Computed values

Q: What does DFT-r2SCAN give for MgHg₂ZnTe₄ (space group R3m, #160)?
A: The volume is 27 Å^3/atom.

Task: estimate the DFT-r2SCAN result for PdPtS₄ (space group Pca2₁, #29).
Answer: volume 17 Å^3/atom

Q: What does DFT-PBEsol give for La₅AgS₈ (space group I4̄, #82) ((100) biaxial strain, ε = +1.6%)?
A: The volume is 23 Å^3/atom.

Task: estimate the DFT-r2SCAN result for Zr₂Ti₂Ag (space group Cmmm, #65).
Answer: volume 20 Å^3/atom

Q: What does DFT-r2SCAN give for ZrTiPd₂Si₂ (space group I4̄, #82)?
A: The volume is 18 Å^3/atom.

Task: estimate the DFT-PBEsol result for RuNi₂Pt₂Pd (space group P4/mmm, #123) ((001) biaxial strain, ε = +2%).
Answer: volume 13 Å^3/atom

Q: What does LDA+U give for K₂H₄CoTe₂O₁₀ (space group P1̄, #2) (remark: doubtful)?
A: The volume is 12 Å^3/atom.

Task: estimate the DFT-r2SCAN result for Tl2SnH5F (space group I4mm).
Answer: volume 16 Å^3/atom

Task: estimate the DFT-r2SCAN result for SrMg₂Hg₂ (space group I4/mmm, #139) ((100) biaxial strain, ε = +2.4%).
Answer: volume 26 Å^3/atom

Q: What does DFT-PBEsol give for Lu₂Cu₂S₅ (space group P4₂/m, #84)?
A: The volume is 19 Å^3/atom.

Q: What does SevenNet-0 (machine-learned potential) give for Ag₂UO₄ (space group I4/mmm, #139)?
A: The volume is 16 Å^3/atom.

Q: What does DFT-PBEsol give for InGa4P2Bi3 (space group Imm2)?
A: The volume is 27 Å^3/atom.

Task: estimate the DFT-r2SCAN result for BaLa₂Fe (space group R3̄m, #166).
Answer: volume 37 Å^3/atom

Task: estimate the PET-MAD-S 1.6 (machine-learned potential) result for SnCl₂F (space group I4/mmm, #139).
Answer: volume 30 Å^3/atom

Task: estimate the TM result for calcium selenide (CaSe) (space group P6₃/mmc, #194).
Answer: volume 26 Å^3/atom

Q: What does DFT-PBEsol give for Zr₂CoPdSi₂ (space group C2/m, #12)?
A: The volume is 15 Å^3/atom.

Q: What does DFT-HSE06 give for MgPb₃Se₂Te₂ (space group R3m, #160)?
A: The volume is 30 Å^3/atom.

Q: What does r2SCAN+D4+SOC give for Hg₈SeTe₇ (space group Pmm2, #25)?
A: The volume is 34 Å^3/atom.

Q: What does DFT-r2SCAN give for Nb7Ni6 (space group R-3m)?
A: The volume is 14 Å^3/atom.

Q: What does HISS give for Zr₂Ag₂Mg₃Sn (space group Fmmm, #69)?
A: The volume is 20 Å^3/atom.

Q: What does MS0 give for AgCd₂InSe₄ (space group I4̄2m, #121)?
A: The volume is 29 Å^3/atom.

Task: estimate the DFT-r2SCAN result for hexagonal tungsten mononitride (space group P6̄m2, #187) (+1.5% uniaxial strain parallel to [0001]).
Answer: volume 10 Å^3/atom
In the lab, unstrained WN (P-6m2) shows a volume of 10.23 Å³/atom (diffraction).

Task: estimate the DFT-r2SCAN result for NbTa₂SiC₄ (space group P3m1, #156).
Answer: volume 13 Å^3/atom

Q: What does DFT-PBEsol give for LaIrInGa₄ (space group P4/mmm, #123)?
A: The volume is 20 Å^3/atom.

Task: estimate the PET-OMat-S+D3(BJ) (machine-learned potential) result for Be₂Cd₃SSe₄ (space group I4̄m2, #119) ((001) biaxial strain, ε = -3%).
Answer: volume 22 Å^3/atom

Q: What does SevenNet-l3i5 (machine-learned potential) give for Cd3Mg3TeS3Se2 (space group Cm)?
A: The volume is 28 Å^3/atom.

Q: What does DFT-r2SCAN give for Ga₃Al₃Sb₂PAs₃ (space group Cm, #8) (-3% uniaxial strain parallel to [100])?
A: The volume is 24 Å^3/atom.

Task: estimate the MACE-MPA-0 (machine-learned potential) result for MnRuBi3 (space group Cmmm).
Answer: volume 25 Å^3/atom

Task: estimate the DFT-PBEsol result for Ga₂InPAs₂ (space group P3m1, #156) ((0001) biaxial strain, ε = +3%).
Answer: volume 25 Å^3/atom

Q: What does DFT-r2SCAN give for CsKNa₂Mg₄As₄ (space group I4mm, #107)?
A: The volume is 27 Å^3/atom.

Task: estimate the DFT-PBEsol result for Ta₁₁Cr (space group Cmmm, #65).
Answer: volume 17 Å^3/atom

Task: estimate the DFT-r2SCAN result for PdSn₄ (space group Ccce, #68) ((001) biaxial strain, ε = +3%).
Answer: volume 25 Å^3/atom
Experiment gives unstrained PdSn4 (Ccce) a volume of 23.55 Å³/atom (diffraction).